Compound; Space group; Case; Method; Remark; Result; measured
VHfO4(001) surface; #14; 10.2-Å-thick slab; PBEsol; -; net magnetization 0.17 Bohr magnetons per atom; -
InTa4Te4Se4(001) surface; #216; 5.6-Å-thick slab; r2SCAN; -; mean density of states in a window of roughly ±0.2 eV centred on EF 0.696 states/eV per atom; -
Sc2InN3; P-3m1; neutral Li interstitial, 48-atom cell, from the pure elements; PBEsol; -; E_form 2.28 eV; -
IrRhO4; #65; neutral point defect N_i, 24-atom host supercell; LDA; -; mean density of states in a window of roughly ±0.4 eV centred on EF 0.424 states/eV per atom; -
wolframite-type magnesium tungstate(001) surface; #13; 9.9-Å-thick slab; r2SCAN; -; valence band maximum below the vacuum level 7.51 eV; -
sodium bismuth sulfide (NaBiS2); #166; (11-20) slab, 6.0-Å-thick slab; PBEsol; -; "mean NN distance 2.758 Å; extent of the slab's atomic coordinates along the surface normal 3.869 Å; shortest nearest-neighbor distance 2.692 Å"; -
Hg2Cs; #227; neutral point defect Hg_i, 24-atom supercell, Hg-rich conditions; MACE-MPA-0 (machine-learned potential); doubtful; E_form -0.06 eV; -
ZrW2; Fd-3m; neutral W vacancy, 24-atom cell; PBEsol; -; mean density of states in a window of roughly ±0.4 eV centred on EF 0.754 states/eV per atom; -
Zn3Ca3B2N6; #107; -; MACE-MPA-0 (machine-learned potential); doubtful: the cell and its end members may not have kept one structure; excess enthalpy over a mechanical mixture of P4/mmm Ca3BN3 and P4/mmm Zn3BN3 31.64 meV per atom; -
Ti3Se4Te2; #164; neutral point defect V_Se (site 1 of 2), 36-atom host supercell; LDA; doubtful; mean density of states in a window of roughly ±0.4 eV centred on EF 0.550 states/eV per atom; -
magnesium metagermanate ilmenite; -; point defect Ga_Mg, 1 out of 8; WC; doubtful: it includes the strain energy of another functional's geometry; ΔE_sub 4.03 eV; -
Ru2NiAl3; Cmmm; under +0.75% of biaxial strain in the (001) plane; PBEsol; -; "lattice parameter a 4.130 Å; b-axis lattice constant 12.43 Å; lattice parameter c 3.003 Å"; -
MoSSe; #6; two-dimensional structure, 2L; LDA; doubtful; valence band maximum below the vacuum level 5.46 eV; -
silver (Ag); -; -; EAM (force field); -; mean atomic volume 17.1 Å³/atom; volume 16.87 Å³/atom (diffraction)
zinc tin antimonide (ZnSnSb2); #122; (110) slab, 6.6-Å-thick slab; AM05; -; workfunction 4.51 eV; -
cubic barium stannate; #221; point defect In_Sn, 1 out of 8; PET-MAD-S 1.6 (machine-learned potential); -; ΔE_sub 1.98 eV; -